Calculated properties

We ran GGA-PBEsol on YLuO3 (space group P3m1, no. 156) and found that its static dielectric constant is 19.

We ran GGA-PBEsol on Au2ZnGeS4 (space group I-42m, no. 121) and found that its lattice constant a is 5.375 Å, its lattice constant c is 11.58 Å, its density is 6.554 g/cm³, its mean distance to the nearest neighbour is 2.333 Å, its shortest distance from S to its first shell of neighbours is 2.275 Å and its longest distance from S to its first shell of neighbours is 2.470 Å.

When Rb2TlBiCl6 (space group Fm-3m, no. 225) is calculated with GGA-PBEsol, the lattice constant a is 11.27 Å, the density is 3.701 g/cm³ and the mean distance to the nearest neighbour is 2.971 Å.

We ran GGA-PBE on Fe2CoPt2Ir3 (space group Pmm2, no. 25) and found that its net magnetic moment is 0.9 μB/atom.

We ran GGA-PBEsol on Ru2Co3Au3 (space group P4mm) (+2% uniaxial strain along [100]) and found that its lattice constant c is 7.319 Å, its density is 14.53 g/cm³, its mean distance to the nearest neighbour is 2.547 Å, its shortest distance from Co to its first shell of neighbours is 2.441 Å, its longest distance from Co to its first shell of neighbours is 2.793 Å and its mean transverse strain is -0.777 %.

When calcium zirconate (space group Cm, no. 8) (-2.4% biaxial (010) strain at constant perpendicular cell length) is calculated with r²SCAN, the mean electron effective mass is 1.20 m_e.

When Zn3STe2 (space group C222, no. 21) (-2.4% biaxial strain parallel to (001)) is calculated with GGA-PBE, the hole mass (harmonic mean over directions) is 0.231 m_e, the energy relative to the unstrained cell is 6.651 meV/atom and the mean in-plane stress, positive in tension is -1.685 GPa.

We ran LDA on tungsten diarsenide (space group I4/mmm, no. 139) and found that its formation energy is 0.2 eV/atom.

We ran LDA on RuCoAl2 (space group P4/mmm, no. 123) and found that its elastic constant C13 is 152.9 GPa, its elastic constant C33 is 361.2 GPa, its elastic constant C44 is 137.2 GPa, its Poisson's ratio (Hill average) is 0.263, its longitudinal speed of sound in a polycrystal is 7.145 km/s and its transverse speed of sound in a polycrystal is 4.050 km/s.

We ran MEAM (force field) on rock-salt TiC (space group Fm-3m) (-1% uniaxial strain along [001]) and found that its lowest optical phonon at the zone centre (negative if imaginary) is 682.6 cm⁻¹.

We ran GFN1-xTB (tight binding) on ordered Ge0.1Si0.9 (space group Cm, no. 8) (uniaxial strain ε = -1% along [010]) and found that its hole mass (harmonic mean over directions) is 0.285 m_e, its energy relative to the unstrained cell is 0.850 meV/atom and its uniaxial stress, positive in tension is -1.230 GPa.

When Cd2TiO4 (space group Pbam) (on the lattice of Cd2SnO4) is calculated with GGA-PBE, the mean distance to the nearest neighbour is 2.081 Å and the mean distance from the Ti site to its 6 nearest neighbours is 2.034 Å.

In experiments on Ge (Fd-3m), the volume is 22.64 Å³/atom (298 K, diffraction). When β-tin germanium (space group I4_1/amd, no. 141) is calculated with GGA-PBE, the volume is 19 Å³/atom.

When ordered W0.25Mo0.75O3 (space group Pm, no. 6) (+1.8% [100]/[001] shear strain) is calculated with GGA-PBE, the mean electron effective mass is 0.88 m_e.

When Nb2NiSn2 (space group Cmce, no. 64) is calculated with GGA-PBE, the net magnetic moment is 0.0 μB/atom.

We ran GGA-PBEsol on Ni6BSi2 (space group P-62m, no. 189) and found that its density of states within about 0.2 eV of the Fermi level is 0.455 states/eV per atom.